Calculated properties

1. gray antimony (Sb): PET-OMat-S (machine-learned potential) volume 32 Å³/atom [lab value: volume 30.14 Å³/atom (diffraction)]
2. Al₄PN₃ in P4̄3m, cubic: PBEsol volume 13 Å³/atom
3. MnP-type palladium monosilicide: LDA volume 14 Å³/atom [lab value: volume 14.65 Å³/atom (diffraction)]
4. Ba₃GaN₃ in P6₃/m, hexagonal: PBEsol volume 22 Å³/atom
5. L12 La₃In in Pm3̄m, cubic: PET-OMat-S (machine-learned potential) volume 33 Å³/atom [lab value: volume 32.88 Å³/atom (diffraction)]
6. MgScAlO₄ in R3m, rhombohedral: LDA volume 10 Å³/atom
7. SrAgNiAs2 in I-4m2: PBEsol volume 19 Å³/atom
8. Ni₂AlSb in Pmm2, orthorhombic: PET-OMat-S (machine-learned potential) volume 15 Å³/atom
9. ordered Sc₃Mg₀.₅Cd₀.₅C in Fm3̄m, cubic: SevenNet-l3i5 (machine-learned potential) volume 19 Å³/atom
10. Bi₂ScSbS₃Te₃ in Cm, monoclinic: optB88-vdW volume 30 Å³/atom
11. hexagonal diamond silicon in P6₃/mmc, hexagonal: PBEsol volume 20 Å³/atom [lab value: Si (Fd-3m): volume 20.02 Å³/atom (300 K, diffraction)]
12. CaZnF4 in P4/mmm: SevenNet-0 (machine-learned potential) volume 12 Å³/atom [lab value: CaZnF4 (I41/a): volume 13.00 Å³/atom (diffraction)]
13. ordered Sc₀.₅Ga₀.₅N in R3̄m, rhombohedral: r²SCAN volume 10 Å³/atom
14. GeSb₂Se₂Te₂ in R3m, rhombohedral: rVV10 volume 30 Å³/atom
15. ordered Ba₀.₅Sr₀.₅TiO₃ in R3m, rhombohedral: PET-MAD-S 1.6 (machine-learned potential) volume 13 Å³/atom
16. Mg3SbAsP4 in P-43m: WC volume 24 Å³/atom